Q: What does GGA-PBEsol give for Si1 Ti1 Y1 [#129]?
A: The formation energy is -0.7 eV atom⁻¹.

Q: What does r²SCAN+SOC give for copper germanium telluride [#44]?
A: The volume is 27 Å3/atom.

Q: What does PBEsol0 give for Al1 Nb1 O6 Pb2 [#225] (+1.2% [001]/[110] shear strain)?
A: The theoretical minimum direct band gap is 4.843 eV.

Task: estimate the LDA result for ordered Sn₀.₂₅Si₀.₆₂₅Ge₀.₁₂₅ [#6] (remark: doubtful: it includes the strain energy of another functional's geometry).
Answer: formation energy 0.1 eV atom⁻¹

Q: What does SCAN+rVV10 give for AuAgO2 [Pmna] (remark: doubtful: it relaxed to a cell whose proportions differ from the given one's by over 8%)?
A: The volume is 14 Å3/atom.

Q: What does r²SCAN give for Cd1 Mg1 O3 Zn1 [#1]?
A: The formation energy is -1.9 eV atom⁻¹.

Task: estimate the N12 result for B2 Na1 Nb1 O6 [#148].
Answer: elastic constant C33 67.54 GPa, elastic constant C44 13.21 GPa and Poisson's ratio (Voigt–Reuss–Hill average) 0.228

Q: What does GGA-PBEsol give for Mg4 O5 Se3 [#146]?
A: The volume is 14 Å3/atom.

Task: estimate the GGA-PBEsol result for C6 Hf1 Ta2 V3 [#123].
Answer: lowest optical-branch frequency at the BZ center (negative for an imaginary mode) 91.14 cm-1

Q: What does GGA-PBEsol give for Ag1 Eu1 F1 Se1 [#129] (uniaxial strain ε = +2% along [110])?
A: The average DOS within approximately ±0.2 eV of the Fermi level is 2.600 states/eV per atom, the spin polarization P close to the Fermi level is 98.77 %, the largest atomic spin magnetic moment is 6.717 μ_B, the energy relative to the unstrained structure is 1.760 meV per atom and the stress along the uniaxial loading direction (positive for tension) is 1.431 GPa.

Task: estimate the vdW-DF result for barium bromide iodide [#216].
Answer: max. Γ phonon freq. (computed cell) 106.3 cm-1 and enthalpy of mixing ΔH_mix from the Fm3̄m end members BaI₂ and BaBr₂ 30.68 meV per atom

Task: estimate the GGA-PBEsol result for Cl2 I1 Na1 [#15].
Answer: relative permittivity ε_r (electronic contribution, averaged over directions) 3.610 and long-wavelength index of refraction (isotropic average) 1.900

Q: What does HSE06 give for B1 In4 Sb5 [#44]?
A: The formation energy is 0.0 eV atom⁻¹.

Q: What does BEEF-vdW give for nickel monogermanide [#59]?
A: The volume is 14 Å3/atom.
In experiments on NiGe (Pnma), the volume is 13.40 Å³/atom (diffraction).

Q: What does BLYP+SOC give for Ag1 Al1 Mg4 [#97]?
A: The average DOS within approximately ±0.2 eV of the Fermi level is 0.436 states/eV per atom.

Q: What does WC give for Al3 Au5 [#123]?
A: The average DOS within approximately ±0.2 eV of the Fermi level is 0.266 states/eV per atom.